| compound | symmetry | method | volume [Å³ per atom] | experimental value |
|---|---|---|---|---|
| NaLi$_{2}$Si | R-3m, rhombohedral | r2SCAN | 21 | - |
| orthorhombic lutetium yttrium aluminum oxide (LuYAl2O6) | Pmc21 | r2SCAN | 10 | - |
| LiBeB2N3 | Cm | PBE | 10 | - |
| BaPaP2 | R-3m | r2SCAN | 28 | - |
| La4O5Br2 | P-4m2 | r2SCAN | 21 | - |
| MgHgZn | P6$_{3}$/mmc, hexagonal | r2SCAN | 19 | - |
| Hg3W7As2S12 | P1 | HSE06 | 28 | - |
| ThIrP | P-6m2, hexagonal | r2SCAN | 20 | - |
| GePS | C2 | r2SCAN+rVV10 | 23 | - |
| Li$_{2}$PdAu$_{2}$ | R-3m, rhombohedral | r2SCAN | 15 | - |
| NaTmPb$_{2}$ | P4/mmm, tetragonal | r2SCAN | 28 | - |
| CaScCo$_{4}$Si$_{4}$ | P4/mmm, tetragonal | r2SCAN | 14 | - |
| orthorhombic antiperovskite Ca$_{3}$PN | - | r2SCAN+rVV10 | 21 | Ca3PN (Pm-3m): volume 21.16 Å³/atom (diffraction) |
| BaAu$_{3}$Ge | P4mm, tetragonal | r2SCAN | 24 | - |
| Hg$_{3}$PoF$_{6}$ | R-3, rhombohedral | optB86b-vdW | 19 | - |
| SrCaSe2S2 | C2 | HSE06+D3 | 23 | - |
| ReAlSi | C2, monoclinic | r2SCAN+rVV10 | 13 | - |
| NaBaAu$_{2}$Sb$_{2}$ | P-3m1, trigonal | PBEsol | 27 | - |
| TiS$_{2}$ | R-3m, rhombohedral | r2SCAN+rVV10 | 20 | TiS2 (C2/m): volume 39.12 Å³/atom (diffraction) |
| ThOTe | P4/nmm | r2SCAN+rVV10 | 22 | volume 21.47 Å³/atom (diffraction) |
| Pd$_{8}$Pt$_{11}$Zn$_{5}$ | P4/mmm, tetragonal | PBEsol | 14 | - |
| orthorhombic radium thallium nitride (Ra2TlN) | Cmcm | r2SCAN+rVV10 | 32 | - |
| CuPt-type InGaAs$_{2}$ | - | HSE06 | 26 | - |
| Hg4SiS6 | Cc | HSE06 | 24 | volume 22.96 Å³/atom (diffraction) |